Computed values

W₂Pt₂AlCu (P2₁/m) by GGA-PBEsol -> density of electronic states g(E) within roughly 0.4 eV on either side of the Fermi level 0.535 states/eV per atom
Sn₄H₈N₂S₂ (C2/c), biaxial ε∥ = -1%, (001) plane by r2SCAN+rVV10 -> directionally averaged hole effective mass (harmonic mean) 2.323 m0, total energy per atom referenced to zero strain 0.271 meV per atom, half-trace of the in-plane stress tensor (compression negative) -0.271 GPa
CsZnBi (P4/nmm) by LDA -> lowest zone-center optical phonon frequency (negative if imaginary) 15.62 cm^-1
TaCo2Al (Fm-3m), +0.5% biaxial strain in the (001) plane by PBEsol+DMFT -> largest screened d-shell local moment in the paramagnetic phase 0.489 Bohr magnetons, largest equal-time local magnetic moment of any d shell 1.455 Bohr magnetons, mass enhancement m*/m 1.869
RbErS₂ (R-3m), P = 2 GPa by GGA-PBEsol -> relative change in volume ΔV/V0 -4.020 %
BaPtSi₃ (I4mm), biaxial ε∥ = -3%, (001) plane by GGA-PBEsol -> mean atomic volume 18 Å^3/atom
RbLaS₂ (R-3m) by HSE06 -> mean atomic volume 31 Å^3/atom [measured: volume = 30.54 Å³/atom (293 K, diffraction)]
Pd2AgS4 (P2/m) by HSE06 -> calculated direct band gap 0.990 eV
BaLi₂Al (Cmcm) by MACE-MPA-0 (machine-learned potential) -> arithmetic mean of the Voigt and Reuss shear moduli 9.14 GPa, VRH Young's modulus 23.59 GPa, ν (Hill average) 0.290, aggregate compressional wave velocity VP 3.445 km/s, transverse sound velocity vt of the polycrystalline aggregate 1.874 km/s, Debye temperature (elastic) 204.0 K
Y₄RhTe₃ (Cmmm) by GGA-PBEsol -> formation energy per atom -1.2 eV per atom
Hf₆PtSn (P3) by PET-MAD-S 1.6 (machine-learned potential) -> transverse sound velocity vt of the polycrystalline aggregate 1.948 km/s, Debye temperature (elastic) 236.3 K
In2PAs (Pm), +0.8% biaxial strain in the (001) plane by GGA-PBEsol -> mean atomic volume 27 Å^3/atom
InZrN₂ (Imma) by MACE-MPA-0 (machine-learned potential) -> transverse sound velocity vt of the polycrystalline aggregate 2.865 km/s, Debye temperature (elastic) 408.0 K
MgMnRu₂ (R-3m) by HSE06 -> density of electronic states g(E) within roughly 0.4 eV on either side of the Fermi level 0.611 states/eV per atom, electron spin polarization in an energy window around EF -25.41 %, highest spin magnetic moment among all atomic sites 4.077 Bohr magnetons
chalcopyrite silver gallium ditelluride by GGA-PBEsol (remark: doubtful: the gap is so narrow that the bands may be inverted) -> conduction-band effective mass 0.04 m0
CmS₂ (P2₁/m) by LDA (remark: doubtful: it includes the strain energy of another functional's geometry) -> formation energy per atom -1.8 eV per atom
Sr₂FeIr₄Ge₃ (P-4m2) by GGA-PBEsol -> density of electronic states g(E) within roughly 0.2 eV on either side of the Fermi level 0.590 states/eV per atom, electron spin polarization in an energy window around EF -32.16 %, highest spin magnetic moment among all atomic sites 2.751 Bohr magnetons
BaAgCrTe₃ (P2₁/m), ferromagnetic by HSE06 (remark: doubtful: it includes the strain energy of another functional's geometry) -> formation energy per atom -0.9 eV per atom
C₆H₄ClNO (P2₁) by DD-PBE0 -> calculated band gap Eg 2.7 eV
HfAuZn₄ (P6/mmm), -2.4% [0001] uniaxial strain, lateral dimensions fixed by HSE06 -> calculated band gap Eg 0.0 eV
Fe₅Ni₄Si₃ (Imm2) by optPBE-vdW -> magnetic moment per atom 1.0 μB/atom
yttrium oxytelluride (I4/mmm), biaxial ε∥ = -1%, (110) plane by DD-PBE0 -> calculated band gap Eg 1.9 eV
Ta₅Ga₃ (I4/mcm), biaxial ε∥ = +1.6%, (110) plane by r²SCAN -> mean atomic volume 17 Å^3/atom
PbHg2Se2Te (Immm) by GGA-PBEsol -> density of electronic states g(E) within roughly 0.2 eV on either side of the Fermi level 0.331 states/eV per atom
BaV₄O₆ (P4/mmm) by GGA-PBEsol -> B0 215 GPa
Pb₂SnTiO₆ (P4/mmm) by HSE06 -> calculated direct band gap 3.054 eV, median optical transition energy 7.205 eV
NaAgS (Cmme) by SevenNet-0 (machine-learned potential) -> B0 28 GPa
selenium(IV) oxide (P4₂/mbc) by r2SCAN+D3(BJ) -> median optical transition energy 7.221 eV
cobalt(III) oxyfluoride (P4₁2₁2), udud magnetic order by LDA -> calculated band gap Eg 0.0 eV
C₄HN₅ (P2₁/c), biaxial ε∥ = +2.4%, (010) plane by r2SCAN+rVV10 (remark: doubtful) -> directionally averaged hole effective mass (harmonic mean) 6.539 m0
ZrICl (P1), P1 ordering by HSE06+D3 -> mean atomic volume 28 Å^3/atom
ScAlSi₂ (P-3m1), lattice parameters set to YAlSi₂ values by HSE06 -> calculated band gap Eg 0.0 eV